Simulation summary

crystal & symmetry & system & theory & remark & V/N [A^3/atom] & observed \\
\hline
Li2AgHF2 & P-3m1 & -3% biaxial strain in the (0001) plane & GGA-PBEsol & - & 9 & - \\
FeNi3GaAl3 & P4mm, tetragonal & - & GGA-PBE & - & 12 & - \\
Li2SrMgAsPO8 & P3 & - & MACE-MPA-0 (machine-learned potential) & - & 12 & - \\
ordered In0.75Ga0.25P & P-43m, cubic & -3% uniaxial strain along [110] & GGA-PBE & - & 25 & - \\
Al2SbBr & Cm, monoclinic & - & PBE+D3(BJ) & - & 28 & - \\
w-BN & P63mc & -1% uniaxial strain along [1-100] & PET-OMAD-S (machine-learned potential) & - & 6 & unstrained BN (F-43m): volume = 5.91 Å³/atom (diffraction) \\
ZrZn2Al & P4/mmm & - & GGA-PBE & - & 17 & - \\
LaCrGe3 & P63/mmc & -3% biaxial strain in the (0001) plane & r2SCAN+rVV10 & doubtful & 18 & unstrained LaCrGe3 (P63/mmc): volume = 19.20 Å³/atom (295 K, diffraction) \\
TlTcO4 & I4_1/a, tetragonal & - & GGA-PBEsol & - & 17 & - \\
ordered Ge0.75Si0.25O2 & R-3, rhombohedral & -1.2% biaxial strain in the (0001) plane & GGA-PBEsol & - & 8 & - \\
HfTiCSi & Pmn2_1, orthorhombic & - & SCAN & - & 14 & - \\
CuAlSiSe4 & I-4, tetragonal & - & DFT-LDA & - & 22 & - \\
ordered Hf0.75Ti0.25N & Cmmm, orthorhombic & - & r2SCAN+D3(BJ)-ATM & - & 11 & - \\
zinc-blende SiC & - & -2% biaxial strain in the (001) plane & SCAN & - & 10 & unstrained SiC (F-43m): volume = 10.35 Å³/atom (diffraction) \\
ordered Si2.5Ge0.5N4 & Pm, monoclinic & - & GGA-PBEsol & - & 11 & - \\
zinc-blende ZnS & - & +1% biaxial strain in the (111) plane & GGA-PBEsol & - & 19 & unstrained ZnS (F-43m): volume = 19.78 Å³/atom (diffraction) \\
MgSiN2 & P3m1, trigonal & - & GGA-PBEsol & - & 11 & - \\
half-Heusler VRuSb & - & - & GGA-PBE & - & 18 & - \\
Li8Te3O & Pm-3m & - & MACE-MPA-0 (machine-learned potential) & - & 19 & - \\
TaMo2W4Al & P4/mmm & - & GGA-PBE & - & 16 & - \\
Cd2OS & P3m1 & +1.2% biaxial strain in the (0001) plane & optB86b-vdW & - & 21 & - \\
TiNbRu2 & P4/mmm, tetragonal & +2% biaxial strain in the (001) plane & MACE-MPA-0 (machine-learned potential) & - & 16 & - \\
Na2ZnGeO4 & Pmm2, orthorhombic & - & revPBE & - & 11 & Na2ZnGeO4 (Pc): volume = 13.26 Å³/atom (diffraction) \\
Sn2ZrSiGe4 & Pm, monoclinic & - & r2SCAN+rVV10 & - & 27 & - \\